Calculated properties

1. C3GeSi3Sn (P3m1, trigonal), (11-20) biaxial strain, ε = +1.2%: PBE volume per atom 14.6 Å³/atom
2. MgCrO4 (Cmcm): SevenNet-0 (machine-learned potential) volume per atom 12.8 Å³/atom [experimental value: volume 11.78 Å³/atom (diffraction)]
3. Ir2O8RuW (Pmmm, orthorhombic): PBE volume per atom 11.1 Å³/atom
4. cubic Na3Sb: r²SCAN volume per atom 25.9 Å³/atom [experimental value: Na3Sb (P63/mmc): volume 29.48 Å³/atom (diffraction)]
5. BBa2Cl17Zr6 (I4/m, tetragonal): PBEsol volume per atom 25.1 Å³/atom [experimental value: volume 25.01 Å³/atom (diffraction)]
6. N3Nb2Si (P-3m1, trigonal): PET-OMat-S (machine-learned potential) volume per atom 10.0 Å³/atom
7. HfZrNbN3 (I4mm): MACE-MPA-0 (machine-learned potential) volume per atom 11.7 Å³/atom
8. HfO6Pb2Sn (P4mm, tetragonal), P4mm ordering, 67% unlike pairs: r²SCAN volume per atom 13.9 Å³/atom